First-principles data

A dilute C solute in Ta2GaN (space group P63/mmc) was studied in r²SCAN, where its heat of solution of C on N's site equals -1.41 eV, its heat of solution of C on N's site at saturation equals -0.21 eV and its change of volume by one atom of C on N's site equals 1.4 Å³.
In experiments on V2B3 (Cmcm), the volume is 8.41 Å³/atom (diffraction). V2B3 (space group Cmcm) was studied in r²SCAN, where its volume equals 8.2 Å³/atom.